First-principles data

Calculations on tetragonal TaNbMo$_{6}$ (P4/mmm, No. 123) with r2SCAN meta-GGA yield a volume per atom of 16.1 Å3/atom.

Calculations on trigonal LaZrCo$_{2}$Si$_{2}$ (P$\bar{3}$m1, No. 164) (biaxial ε$_{∥}$ = -3%, (0001) plane) with SevenNet-l3i5 (machine-learned potential) yield an E$_{strain}$ of 24.23 meV/atom and an average in-plane stress (tensile positive) of -7.394 GPa.

Calculations on tetragonal Y$_{2}$La$_{4}$Pd$_{3}$Pt$_{3}$ (I4/mmm, No. 139) with r2SCAN+SOC yield an electronic DOS in a window of about ±0.4 eV centered on the Fermi energy of 0.684 states/eV per atom.

With HSE12s, we obtain for costibite CoSbS (Pmn21) a volume per atom of 17.0 Å3/atom. Measurements on CoSbS (Pmn21) find a volume of 17.15 Å³/atom (diffraction).